{"compound": "LiAgSb", "space_group": "F-43m", "method": "r²SCAN", "magnetic moment [μB per atom]": 0.00}
{"compound": "cubic Hf3N4", "space_group": "I-43d", "method": "HSE", "calculated Eg^dir [eV]": 1.95, "theoretical density [g/cm3]": 13.08, "energy above the convex hull of competing phases [meV per atom]": 84, "lab value": "band gap = 2.05 eV (soft X-ray absorption and emission spectroscopy), density = 13.06 g/cm³ (cubic (c-Hf3N4))"}